Calculations on [Mg(pz)2(NbOF5)] (pz = pyrazine) with an applied strain of +0.65% with r²SCAN-D4 geometry with van der Waals radii yield a free diameter at the neck of 3.50 Å.
With VASP (PBEsol), we obtain for niobium-doped MoS2 with a dopant concentration of 10^16.8 cm⁻³, grown at 675 °C and anion share 0.1 (remark: in holes, at the solubility limit) a log10 of the doping limit per cm³ of 20.03.
With HSE06, we obtain for thiospinel Ir2CuS4 (#227) a calculated band gap of 0.00 eV. In the lab, Ir2CuS4 (triclinic charge-ordered low-temperature phase, P-1) shows a band gap of 0.15 eV (single crystal, infrared reflectance).
With VASP (RPBE), we obtain for Ag3Pd/Re(0001) under +0.8% strain at 90 °C a d-band centre of -3.87 eV, a lowest exchange energy with the second layer of 1.28 eV, a M-CO stretch of atop CO of 400 cm⁻¹ and a CO coverage of 0.23 ML.